Computed values

Compound	Space group	Case	Method	Remark	Result	lab value
Sn3Ge2Si2	P1	-	HSE06	-	computed widest gap near the Fermi level 0.286 eV; computed gap between filled and empty levels 0.286 eV	-
orthorhombic Ga3AlP2Sb2	Amm2	-	HSE06	-	computed widest gap near the Fermi level 0.918 eV; computed gap between filled and empty levels 0.918 eV	-
tetragonal GaAl3N4	I-42m	neutral Al-on-Ga antisite defect (Al_Ga), 40-atom cell	HSE06	-	computed widest gap near the Fermi level 4.581 eV; computed gap between filled and empty levels 4.581 eV	Al0.75Ga0.25N (alloy, wurtzite, P63mc): band gap 5.25 eV (film, 300 K, deep-UV photoluminescence)
Li6NCl3	P-3m1	Se substituting for Cl (site 1 of 2), 1 in 12	PBEsol	doubtful: the moment doesn't fit the electron count, so bands are partly filled on this k-mesh	computed widest gap near the Fermi level 2.614 eV; computed gap between filled and empty levels 0.000 eV	-
tetragonal distrontium stannate	P42/ncm	Mn incorporated on the Sn sublattice (Mn_Sn), 1 in 4	RS-DDH	-	computed widest gap near the Fermi level 3.888 eV; computed gap between filled and empty levels 3.888 eV; net spin moment of the cell 3 μB; largest spin moment on one atom 2.943 μB	undoped Sr2SnO4 (Cmce): optical gap 4.6 eV (roughly, at an unstated temperature, by optical absorption)
monoclinic In2Ga2SnO8	C2/m	-	DD-RSH-CAM	-	computed widest gap near the Fermi level 4.611 eV; computed gap between filled and empty levels 4.611 eV	-
monoclinic Y4Sc2O9	C2/m	neutral Sc vacancy (V_Sc), 30-atom cell	LDA	-	computed widest gap near the Fermi level 3.162 eV; computed gap between filled and empty levels 0.241 eV	-
ferroelectric lithium metatantalate	R3c	Ba incorporated on the Ta sublattice (Ba_Ta), 1 in 8	LAK	-	computed widest gap near the Fermi level 2.566 eV; computed gap between filled and empty levels 1.249 eV	undoped LiTaO3 (R3c): band gap 4.8 eV
rhombohedral K3Cu3P2	R-3m	neutral Cu vacancy (V_Cu), 32-atom cell	HSE06	doubtful: a hybrid seldom loses a moment, so this one has probably kept a false state from its start	computed widest gap near the Fermi level 1.395 eV; computed gap between filled and empty levels 0.000 eV; net spin moment of the cell 0.000 μB; largest spin moment on one atom 0.000 μB	-
tetragonal magnesium germanium diphosphide	I-42d	Si incorporated on the Ge sublattice (Si_Ge), 1 in 10	r2SCAN	-	computed widest gap near the Fermi level 1.724 eV; computed gap between filled and empty levels 1.724 eV	undoped MgGeP2 (sphalerite, F-43m): band gap 2.0 eV
Cr2MnZnF8	C2/m	-	HSE06	not the ground state	computed widest gap near the Fermi level 3.079 eV; computed gap between filled and empty levels 3.079 eV; largest spin moment on one atom 4.437 μB	-
rhombohedral BFO	R3c	Te incorporated on the Bi sublattice (Te_Bi), 1 in 6	HSE06	-	computed widest gap near the Fermi level 1.220 eV; computed gap between filled and empty levels 0.758 eV; net spin moment of the cell 1 μB; largest spin moment on one atom 4.120 μB	-
InAl3P2Sb2	R3m	Se substituting for Sb (next to 4 Al), 1 in 8	HSE06	-	computed widest gap near the Fermi level 1.141 eV; computed gap between filled and empty levels 0.000 eV	-
trigonal Ga5Al3Se5S3	P3m1	I incorporated on the S sublattice (I_S) (site 2 of 3), 11.1% I	r2SCAN	-	computed widest gap near the Fermi level 1.268 eV; computed gap between filled and empty levels 0.000 eV	-
hexagonal CuCNS	P63mc	Ca incorporated on the Cu sublattice (Ca_Cu), 1 in 8	HSE06	doubtful: the moment doesn't fit the electron count, so bands are partly filled on this k-mesh	computed widest gap near the Fermi level 3.007 eV; computed gap between filled and empty levels 0.000 eV; net spin moment of the cell 0.889 μB; largest spin moment on one atom 0.027 μB	undoped CuCNS (P63mc): band gap 3.6 eV
tetragonal strontium titanium oxide	-	-	PBEsol+SOC	-	computed widest gap near the Fermi level 1.841 eV; computed gap between filled and empty levels 1.841 eV	band gap 3.26 eV (perovskite, single crystal, 3 K, optical absorption)
SrZrGeO5	C2/c	-	CAM-B3LYP	-	computed widest gap near the Fermi level 8.670 eV; computed gap between filled and empty levels 8.670 eV	-
tetragonal YGa6AlN8	P-42m	neutral Al-on-Ga antisite defect (Al_Ga) (site 1 of 3), 32-atom cell	r2SCAN	-	computed widest gap near the Fermi level 2.220 eV; computed gap between filled and empty levels 2.220 eV	-
orthorhombic In4P3As	I212121	-	HSE06	-	computed widest gap near the Fermi level 1.090 eV; computed gap between filled and empty levels 1.090 eV	-
triclinic Cd5S2Se2Te	P1	-	optB88-vdW	-	computed widest gap near the Fermi level 0.275 eV; computed gap between filled and empty levels 0.275 eV	-
monoclinic strontium orthogermanate	P21/c	Fe incorporated on the Ge sublattice (Fe_Ge), 1 in 4	HSE06	doubtful	computed widest gap near the Fermi level 2.116 eV	-
Sr3Lu4O9	R3	Zr substituting for Lu (site 3 of 4), 1 in 8	PBEsol	-	computed widest gap near the Fermi level 2.719 eV; computed gap between filled and empty levels 0.227 eV	-
BeCd3Zn2Te6	P1	neutral Li interstitial, 24-atom cell	HSE06	-	computed widest gap near the Fermi level 1.899 eV; computed gap between filled and empty levels 0.000 eV	-
monoclinic Mg2ZrO4	C2/m	neutral Zr vacancy (V_Zr), 42-atom cell	HSE06	-	computed widest gap near the Fermi level 2.986 eV; computed gap between filled and empty levels 0.983 eV; net spin moment of the cell 4 μB; largest spin moment on one atom 0.795 μB	-
rhombohedral calcium diiodide	R-3m	Se incorporated on the I sublattice (Se_I), 1 in 24	B1WC	-	computed widest gap near the Fermi level 3.028 eV; computed gap between filled and empty levels 1.512 eV; net spin moment of the cell 1 μB	undoped CaI2 (P-3m1): band gap 6.0 eV
monoclinic Mg4NiO5	C2/m	-	LDA	-	computed widest gap near the Fermi level 1.131 eV; computed gap between filled and empty levels 1.131 eV	-
tetragonal MgCdZn2S4	I-42m	O incorporated on the S sublattice (O_S), 1 in 20	DD-PBE0	-	computed widest gap near the Fermi level 3.260 eV; computed gap between filled and empty levels 3.260 eV	-
monoclinic InGaSe3	P21/m	Cd incorporated on the In sublattice (Cd_In), 1 in 8	rVV10	-	computed widest gap near the Fermi level 0.296 eV; computed gap between filled and empty levels 0.000 eV	-
monoclinic In4Ga2P5As	Cm	-	HSE06	-	computed widest gap near the Fermi level 1.417 eV; computed gap between filled and empty levels 1.417 eV	-
rhombohedral HfSeH2	R-3m	-	TASK	-	computed widest gap near the Fermi level 1.431 eV; computed gap between filled and empty levels 1.431 eV	-
monoclinic K2CdPbO4	P2/m	neutral Pb vacancy (V_Pb), 32-atom cell	DD-RSH-CAM	doubtful	computed widest gap near the Fermi level 1.664 eV	-
spinel Sc2ZnO4	-	Ga incorporated on the Sc sublattice (Ga_Sc), 1 in 8	DD-r²SCANH	-	computed widest gap near the Fermi level 6.051 eV; computed gap between filled and empty levels 6.051 eV	-